Calculated properties

[PBE] MnP-type PtSi: unit-cell edge length a = 5.648 Å, b-axis length = 3.640 Å, c-axis lattice parameter = 5.984 Å; vs experimental value: a = 5.61, b = 3.6, c = 5.95 Å (powder, X-ray diffraction, on the paper's own axes)
[PBE+D2] 1T-TiSe2 (space group P-3m1), P substituting for Se, 25% P: DOS within ~0.4 eV of EF = 0.467 states/eV per atom
[PBE] Sc2Nb2AlGa3Sb4 (space group Cm, #8) (remark: doubtful: it includes the strain energy of another functional's geometry): mixing energy relative to ScNbGa2Sb2 and ScNbAl2Sb2 in the Amm2 structure = 17.69 meV per atom
[PET-OMat-S (machine-learned potential)] NiZnGa4 (space group C2/m, #12): ΔEf = -0.16 eV/atom
[PBEsol] hexagonal Laves phase ZrAl2, zinc replacing aluminum (site 1 of 2), 1 in 24: energy of substitution = 0.02 eV
[PBE] ordered Zr0.5Ti0.5Si (space group Pmc21, #26): ΔEf = -0.82 eV/atom
[PBE+D3(BJ)] NbWSe4 (space group P-6m2, #187), neutral selenium antisite on the tungsten site, 24-atom cell: DOS within ~0.4 eV of EF = 0.540 states/eV per atom
[HSE06@PBE] SnGePI (space group Pmn21, #31), free-standing 2D crystal, 1 layer: IP = 5.42 eV
[PBE] (010) InGaAsSb surface (space group Pmm2, #25), 6.6 Å film: mean nearest-neighbour (NN) spacing = 2.655 Å, film thickness (nucleus to nucleus) = 5.021 Å, minimum interatomic distance = 2.499 Å
[GFN1-xTB (tight binding)] HfTi3O8 (space group P1): calculated VBM–CBM gap = 2.11 eV
[vdW-DF-C09] W2Mo2S7Se (space group P3m1, #156), vanadium replacing molybdenum (next to 3 S and 3 Se), 25% V (remark: doubtful: the moment doesn't fit the electron count, so bands are partly filled on this k-mesh): calculated occupied-unoccupied gap = 0.000 eV
[vdW-DF-C09] InGa4P5 (space group Cm): calculated largest spacing between adjacent energy levels near the Fermi level = 1.153 eV, calculated occupied-unoccupied gap = 1.153 eV
[LDA] CaZn2Sb2 (space group P-3m1), (11-20) surface, 6.6 Å film: specific surface energy = 0.66 J/m2
[HSE06] MgZnSiO4 (space group Imma, #74): calculated VBM–CBM gap = 5.16 eV
[LDA] (11-20) InAlPSb surface (space group R3m, #160), 8.4 Å film: E_vac − E_CBM = 4.28 eV
[LDA] NbS2 (space group P63/mmc, #194): DOS within ~0.2 eV of EF = 0.847 states/eV per atom
[PBE+D3(BJ)] (11-20) ordered Hg0.5Zn0.5Se surface (space group P3m1, #156), 6.3 Å film (remark: doubtful: it includes the strain energy of another functional's geometry): specific surface energy = 0.35 J/m2
[r2SCAN] (110) chalcopyrite AgGaS2 surface (space group I-42d, #122), 8.0 Å film: IP = 6.20 eV
[PBEsol] chalcopyrite Ga2PAs (space group I-42d), (110) surface, 9.8 Å film: IP = 5.11 eV
[HSE06@PBE] CdZnSeTe (space group R3m, #160), neutral tellurium antisite on the selenium site, 28-atom cell: calculated largest spacing between adjacent energy levels near the Fermi level = 1.459 eV, calculated occupied-unoccupied gap = 1.459 eV
[PBE] (10-10) TiTaN2 surface (space group P-3m1, #164), 7.6 Å film: DOS within ~0.2 eV of EF = 0.549 states/eV per atom
[rev-vdW-DF2] PtSTe (space group P-3m1), Cl substituting for Te, 1 in 8: energy of substitution = -0.35 eV
[RPBE] delta-TiH2 (space group Fm-3m) (remark: doubtful: it includes the strain energy of another functional's geometry): ΔEf = -0.47 eV/atom; vs experimental value: formation enthalpy -144.4 kJ/mol (powder, experimental value quoted from a compilation)
[RPBE] B2 FeRh (space group Pm-3m): net magnetic moment μ = 2.12 μ_B/atom; vs experimental value: saturation moment per atom 1.85 μB (CsCl-type, polycrystal, 52.0 at.% Rh; high-temperature ferromagnetic phase, extrapolated to 0 K, magnetization)